DFT results

* BaIrS2 (Cmcm, #63): r2SCAN meta-GGA theoretical density 6.566 g/cm³, mean NN distance 2.542 Å, length of lattice vector a 6.668 Å, lattice parameter b 10.84 Å, unit cell dimension c 5.512 Å, average distance between S and its 2 nearest neighbours 2.340 Å
* Pd6In3Sn5 (Cm, #8): GGA-PBEsol enthalpy of formation -0.5 eV/atom
* Zr2N2Se (P63/mmc), P substituting for N, 1 in 16: DFT-LDA (remark: doubtful: it includes the strain energy of another functional's geometry) energy of substitution 4.4 eV
* Hf2MoC2N (Imm2): TM DOS within ~0.4 eV of E_F 0.347 states/eV per atom
* hexagonal dilithium peroxide: HSE06 hybrid DFT calculated width of the largest electronic gap close to E_F 4.682 eV, calculated energy separation between the highest filled and lowest empty states 4.682 eV [observed: optical gap = 3.0 eV (powder, 295 K, UV/Vis diffuse reflectance)]
* Zr4TaN4 (I4/m, #87): PET-MAD-S 1.6 (machine-learned potential) (remark: without LO-TO splitting) ω_max(Γ) 541 cm^-1
* tetradymite-type Bi2Te2Se (R-3m, #166), Si_Bi, 1 out of 14: HSE06+D3(BJ) energy of substitution 1.5 eV
* GaAlPSb (Pm, #6), Sb_P⁰ (site 3 of 3), 24-atom supercell: r2SCAN meta-GGA mean outward relaxation of the nearest neighbours around the defect 0.178 Å, displacement d_max of the most displaced host atom 0.247 Å
* ordered PtS0.75Se1.25 (Cm, #8), sheet, 1-layer: HISS (remark: doubtful) ionization potential 6.4 eV
* ZrAg2In (P4mm, #99), (110)-oriented surface, t_film = 4.5 Å: HSE06 hybrid DFT DOS within ~0.2 eV of E_F 0.532 states/eV per atom
* ZrGa2Al (I-4m2), neutral Zr-on-Al antisite, 36-atom cell, from the pure elements: r2SCAN meta-GGA formation enthalpy 1.0 eV
* D0a MoNi3, (001)-oriented surface, t_film = 8.8 Å: HSE06 hybrid DFT DOS within ~0.2 eV of E_F 0.442 states/eV per atom
* Li2TlMnBr6 (P-1, #2), Li_i⁰, 30-atom supercell: r2SCAN meta-GGA displacement d_max of the most displaced host atom 0.711 Å
* Heusler ZrAu2In (Fm-3m, #225), O_i⁰, 32-atom supercell: GGA-PBEsol DOS within ~0.4 eV of E_F 0.390 states/eV per atom
* K3CuC4N4 (R3c, #161), v_C⁰ (3-fold site), relative to the pure elements, supercell of 48 atoms: HSE06 hybrid DFT (remark: doubtful: it includes the strain energy of another functional's geometry) formation enthalpy 3.4 eV
* Y4AgIn (P4/mmm), (110) surface, 5.0 Å film: DFT-LDA (remark: doubtful: it includes the strain energy of another functional's geometry) γ_surf 1.2 J/m²
* AgSeO3, neutral Se vacancy in a sheet, 20-atom cell: GGA-PBEsol distance between the outermost atomic planes 5.045 Å, mean outward relaxation of the nearest neighbours around the defect 0.105 Å, displacement d_max of the most displaced host atom 0.949 Å
* KLaZr2O6 (C2/m, #12): DFT-LDA (remark: doubtful: it includes the strain energy of another functional's geometry) enthalpy of formation -3.4 eV/atom
* Ca3InGa, (001) film, about 8 Å thick ({110} on the underlying tetragonal axes), with Y for the outermost Ca: GGA-PBEsol mean NN distance 3.100 Å, distance between the outermost atomic planes 5.529 Å, d_NN between a substituted site and the rest of the film 2.937 Å
* LuAgTe2 (P-421m, #113), (101)-oriented surface, t_film = 7.7 Å: HSE06 hybrid DFT calculated E_g 2.1 eV
* ZrNbFe2P2 (Pmn21): GGA-PBEsol DOS within ~0.4 eV of E_F 0.646 states/eV per atom
* LaYIrGa, (010) film, around 10 Å in thickness, indices relative to the ordered structure's axes, outermost Ga exchanged for In: GGA-PBEsol mean NN distance 2.719 Å, distance between the outermost atomic planes 9.054 Å, d_NN between a substituted site and the rest of the film 2.707 Å
* Sc2PdCu (Fm-3m, #225), v_Pd⁰, 32-atom supercell: HSE06 hybrid DFT DOS within ~0.4 eV of E_F 0.555 states/eV per atom
* CuIn2Sb2 (P21/c, #14), (001)-oriented surface, t_film = 8.4 Å: HSE06 hybrid DFT calculated E_g 0.0 eV